Simulation summary

compound, symmetry, case, theory, result, measured
Pt2Si, Fm-3m, -, PET-OMat-S (machine-learned potential), volume per atom 16 Å3/atom, Pt2Si (I4/mmm): volume = 15.49 Å³/atom (diffraction)
Ga₂AlB₂As₅, Cm, "Cm ordering, 50% unlike pairs", r²SCAN, "E − E(Cm order, 42% unlike pairs) 0.091 meV atom⁻¹", -
ZrPt₄Au₄, I4/mmm, +0.75% shear deformation between [100] and [001], PET-OMat-S (machine-learned potential), strain energy per atom 0.167 meV atom⁻¹; τ_shear 0.431 GPa, -
Re₅Fe₃, Cmmm, -, MACE-MPA-0 (machine-learned potential), heat of formation 0.1 eV/atom, -
PbSn₄S₅, R3̄m, under uniaxial strain of +1.2% in the [0001] direction, PET-OMat-S (machine-learned potential), strain energy per atom 0.445 meV atom⁻¹; stress along the uniaxial loading direction (positive for tension) 0.475 GPa, -
In₃RbNa₂BiAs, P3m1, -, r²SCAN, calculated Eg 0.0 eV, -
HgSiCl₆, R3̄, -, r²SCAN, electron effective mass m* 0.49 m₀, -
ZrTiCrC, P6̄m2, -, PBEsol, total magnetic moment per atom 0.1 μ_B/atom, -
Cs3AlF6, I4/mmm, -, HSE06, calculated minimum direct energy gap 7.896 eV; median ħω of optical transitions 15.62 eV, -
Mg₃Y₂CuAu, Amm2, -, optB86b-vdW, density of states within about 0.2 eV of the Fermi energy 0.644 states/eV per atom, -
AuCl3, P21/c, at 8 GPa, r2SCAN+D3(BJ), a-axis lattice constant 5.815 Å; unit cell dimension b 10.07 Å; c lattice constant 5.757 Å; calculated density 6.247 g/cm³; nearest-neighbor distance averaged over all atoms 2.271 Å; shortest Au–X distance (X in the first shell) 2.254 Å, "AuCl3 (P21/c): a = 6.57, b = 11.04, c = 6.44 Å (X-ray cell quoted from Acta Cryst. 11, on the paper's own axes); AuCl3 (P21/c) at ambient pressure: density = 4.7 g/cm³"
NiAuSn, I4/mmm, -, PBEsol, density of states within about 0.2 eV of the Fermi energy 0.655 states/eV per atom, -
RbInI₄O₁₂, C2, -, HSE06, calculated minimum direct energy gap 4.671 eV, -
WPtS₄, P3̄m1, -, r2SCAN+rVV10, calculated density 7.462 g/cm³; nearest-neighbor distance averaged over all atoms 2.404 Å; a-axis lattice constant 3.406 Å; c lattice constant 11.23 Å; avg. NN distance at the W site (6 neighbors) 2.443 Å, -
Zr₂N₂Te, Immm, +3% (001) biaxial strain, AM05, median ħω of optical transitions 3.500 eV, -
CaPbSn2O6, P4/mmm, -, r²SCAN, a-axis lattice constant 4.051 Å; c lattice constant 8.106 Å; calculated density 7.249 g/cm³; nearest-neighbor distance averaged over all atoms 2.185 Å; minimum distance from Pb to any other atom 2.865 Å, -